Computed values

CdB<sub>2</sub> (P6/mmm) by r2SCAN => density of states within about 0.4 eV of the Fermi energy 0.219 states/eV per atom
Y<sub>2</sub>In<sub>2</sub>GaN<sub>5</sub> (R-3m), -2.25% biaxial strain parallel to (10-10), zero out-of-plane strain by HSE06 => calculated E<sub>gap</sub> 2.7 eV
Ta<sub>2</sub>MoAu (Fm-3m) by r2SCAN => mass per unit volume 15.82 g/cm3, average nearest-neighbor distance 2.815 angstrom, length of lattice vector a 6.502 angstrom, mean Ta-site bond distance (CN = 8) 2.815 angstrom
Al<sub>4</sub>P<sub>2</sub>AsSb (Pmm2) by PET-OMAD-S+D3(BJ) (machine-learned potential) (remark: without LO-TO splitting) => top zone-centre optical mode 415 cm^-1
ZnInGa3 (Cm) by PET-OMAD-S (machine-learned potential) => min. optical phonon freq. at Γ (imag. as negative) 39.82 cm^-1
Sc<sub>2</sub>Pt<sub>4</sub>ZnCd (Cmmm) by HISS => density of states within about 0.4 eV of the Fermi energy 0.244 states/eV per atom, highest Gamma-point phonon wavenumber of the calculated cell 295.3 cm^-1, energy of mixing ΔE<sub>mix</sub> (reference states: ScPt<sub>2</sub>Zn and ScPt<sub>2</sub>Cd, both in space group I4/mmm) 8.462 meV atom⁻¹
Ba<sub>2</sub>TiSnS<sub>6</sub> (Fm-3m) by LDA => density of states within about 0.2 eV of the Fermi energy 0.199 states/eV per atom, G<sub>Hill</sub> 36.95 GPa, Young's modulus (Voigt–Reuss–Hill average) 95.51 GPa, elastic tensor component C<sub>11</sub> 131.1 GPa, elastic tensor component C<sub>12</sub> 49.46 GPa, elastic tensor component C<sub>44</sub> 34.58 GPa
Sr6Se3TeS2 (C2/m) by PET-OMAD-S (machine-learned potential) => min. optical phonon freq. at Γ (imag. as negative) 55.98 cm^-1
SiO<sub>2</sub> (I4<sub>1</sub>/amd), using the GeO<sub>2</sub> cell parameters by LDA => calculated minimum vertical band gap 4.111 eV [expt.: unstrained SiO2 (P42/mnm): optical gap = 8.75 eV (single crystal, 290 K, optical absorption threshold)]
ZrTiSi2 (Pmn21) by PBEsol => min. optical phonon freq. at Γ (imag. as negative) 159.6 cm^-1, electron-phonon interaction constant lambda 0.130, 300 K electron mean free path 15.30 nm
Sc<sub>3</sub>CuO<sub>6</sub> (P-1) by HSE06 => calculated E<sub>gap</sub> 2.2 eV
Cr<sub>2</sub>Mn (Cmcm), -1.6% (010) biaxial strain by MEAM (force field) (remark: without LO-TO splitting) => top zone-centre optical mode 254 cm^-1